Simulation summary

When a free-standing 2D crystal of Mo2WS6 (under an in-plane biaxial strain of +2.4%) is calculated with TPSS, the conduction-band effective mass is 0.36 m_e.
When cubic LaAlO3 [Pm-3m] is calculated with DFT-PBE, the mean atomic volume is 11.1 Å³ per atom. Measurements on it find a volume of 11.11 Å³/atom (diffraction).
We ran BLYP on K2Te3 [Pnma] ([010], [001] shear strain component = +1.2%) and found that its conduction-band effective mass is 0.24 m_e.
We ran DFT-PBE on IrSi [P2_13] and found that its lattice parameter along the a axis is 4.770 Å, its ρ_calc is 13.49 g/cm^3 and its average distance from each atom to its closest neighbor is 2.482 Å. As measured, IrSi (Pnma) has a density of 13.1 g/cm³.
We ran DFT-PBEsol on LuFe6Ge3Si3 [P-6m2] (+2.4% uniaxial strain along [0001], other dimensions held) and found that its magnetization M is 0.60 Bohr magnetons per atom.
When GaIn5N6 [Cm] is calculated with GFN1-xTB (tight binding), the lowest zone-center optical phonon frequency (negative if imaginary) is 68.68 cm⁻¹.
When ReMgAs2 [R3m] is calculated with PET-OMAD-S (machine-learned potential) (remark: without LO-TO splitting), the highest Γ-point phonon frequency is 304 cm⁻¹.
When Cr3WO8 [Cmmm] is calculated with DFT-PBEsol, the magnetization M is 0.66 Bohr magnetons per atom.
When AgRbF3 [Pm-3m] (starting from the I4/mcm structure) is calculated with DFT-PBE, the ΔE (vs. Pm-3m phase) is -0.48 meV/atom, the VRH Poisson's ratio is 0.341, the polycrystalline P-wave velocity is 4.189 km s⁻¹, the polycrystalline transverse sound velocity is 2.059 km s⁻¹ and the elastic Debye temperature θD is 264.7 K.
When Ni7Ge2Si2 [P3m1] is calculated with DFT-r2SCAN, the mean atomic volume is 11.7 Å³ per atom.
We ran SevenNet-l3i5 (machine-learned potential) on TaW2N3 [P-3m1] (remark: without LO-TO splitting) and found that its highest Γ-point phonon frequency is 632 cm⁻¹.
When Zn5S3SeTe [C222_1] is calculated with PBE0, the computed bandgap energy is 3.14 eV.
When Ba2Ag2PBi [P-6m2] is calculated with PET-MAD-S 1.6 (machine-learned potential), the mean atomic volume is 29.8 Å³ per atom.
We ran DFT-PBEsol on GaInPAs [P3m1] (uniaxially strained by -3% along [0001]) and found that its computed minimum direct energy gap is 0.181 eV.
We ran BLYP on B2 AlNi [Pm-3m] (at 3 GPa) (remark: without LO-TO splitting) and found that its highest Γ-point phonon frequency is 262 cm⁻¹.
When GaPt2 [P-62m] is calculated with PET-OMat-S (machine-learned potential), the lowest zone-center optical phonon frequency (negative if imaginary) is 43.53 cm⁻¹.
We ran DFT-PBE on a free-standing 2D crystal of Pb2SSe (under an in-plane biaxial strain of +1%) and found that its conduction-band effective mass is 0.17 m_e.
When PtSnTe4 [P2/m] (uniaxially strained by +2% along [010]) is calculated with PBE+D3(BJ), the mean atomic volume is 27.1 Å³ per atom.
When Al2YSc4N7 [R3m] (at 8 GPa) is calculated with PET-OMAD-S (machine-learned potential), the mean atomic volume is 10.4 Å³ per atom.
We ran SCAN on CoNiB2 [P2_1/m] and found that its average DOS within approximately ±0.2 eV of the Fermi level is 0.472 states/eV per atom.
When Mo2Fe [P-3m1] (P-3m1 ordering, 42% unlike pairs) is calculated with MS2, the heat of formation is 0.13 eV per atom.
We ran DFT-PBE on ZnAl2P2I2 [C2] (+1% biaxial strain in the (001) plane) and found that its lattice parameter along the a axis is 8.102 Å, its unit-cell parameter b is 11.71 Å, its unit-cell edge length c is 5.798 Å, its ρ_calc is 3.577 g/cm^3, its average distance from each atom to its closest neighbor is 2.441 Å and its minimum first-shell coordination distance d_min of P is 2.312 Å.
When ZnCu2Ni [P4/mmm] (at 6 GPa) is calculated with MS2, the average DOS within approximately ±0.2 eV of the Fermi level is 0.259 states/eV per atom and the average electron speed at the Fermi level is 6.601 10⁵ m/s.
We ran DFT-r2SCAN on NbTi4N5 [R-3m] and found that its computed bandgap energy is 0.00 eV.